- B2NAs (#160): MACE-MPA-0 (machine-learned potential) lowest optical-branch frequency at the BZ center (negative for an imaginary mode) 256.7 cm-1
- GeHf5N8 (#6): PET-MAD-S 1.6 (machine-learned potential) lowest optical-branch frequency at the BZ center (negative for an imaginary mode) 54.77 cm-1
- CoCuGeSi (#6): MACE-MPA-0 (machine-learned potential) lowest optical-branch frequency at the BZ center (negative for an imaginary mode) 102.3 cm-1
- CsTlAs2F12 (#2): PET-MAD-S 1.6 (machine-learned potential) lowest optical-branch frequency at the BZ center (negative for an imaginary mode) 33.38 cm-1
- MoSn2 (P6222), +1.6% biaxial strain in the (0001) plane: DFT-r2SCAN lowest optical-branch frequency at the BZ center (negative for an imaginary mode) 82.95 cm-1
- rutile NbO2 (#136): DFT-PBE lowest optical-branch frequency at the BZ center (negative for an imaginary mode) 112.2 cm-1
- AlGa3N2Sb2 (#8): MACE-MPA-0 (machine-learned potential) lowest optical-branch frequency at the BZ center (negative for an imaginary mode) 26.98 cm-1
- Al2AsSb (#115): PET-OMat-S (machine-learned potential) lowest optical-branch frequency at the BZ center (negative for an imaginary mode) 77.73 cm-1
- PdTi3Ge2Si2 (#6): MACE-MPA-0 (machine-learned potential) lowest optical-branch frequency at the BZ center (negative for an imaginary mode) 69.57 cm-1
- ZrS2O6 (#205): MACE-MPA-0 (machine-learned potential) lowest optical-branch frequency at the BZ center (negative for an imaginary mode) 57.57 cm-1
- PrN (#225), ε_biax = +1% in the (001) plane, all other strains zero: SevenNet-0 (machine-learned potential) lowest optical-branch frequency at the BZ center (negative for an imaginary mode) 151.9 cm-1
- Zr2CrN (#194): MACE-MPA-0 (machine-learned potential) lowest optical-branch frequency at the BZ center (negative for an imaginary mode) 40.47 cm-1
- h-BN (#194), -0.75% biaxial strain parallel to (0001): GFN1-xTB (tight binding) lowest optical-branch frequency at the BZ center (negative for an imaginary mode) 18.37 cm-1
- half-Heusler TiCoAs: DFT-PBE lowest optical-branch frequency at the BZ center (negative for an imaginary mode) 246.6 cm-1
- HfTaSe4, nanosheet, biaxial strain ε∥ = +1.5%: PET-OMat-S (machine-learned potential) lowest optical-branch frequency at the BZ center (negative for an imaginary mode) 64.55 cm-1
- KMgF3 fluoroperovskite: DFT-PBE lowest optical-branch frequency at the BZ center (negative for an imaginary mode) 139.3 cm-1, ⟨ε∞⟩ 2.064, directionally averaged long-wavelength refractive index 1.437, birefringence (ne − no) 0.000; vs observed: electronic permittivity 1.85 (single crystal, infrared reflectivity at room temperature), refractive index 1.404 (powder, at 589 nm, grain immersion)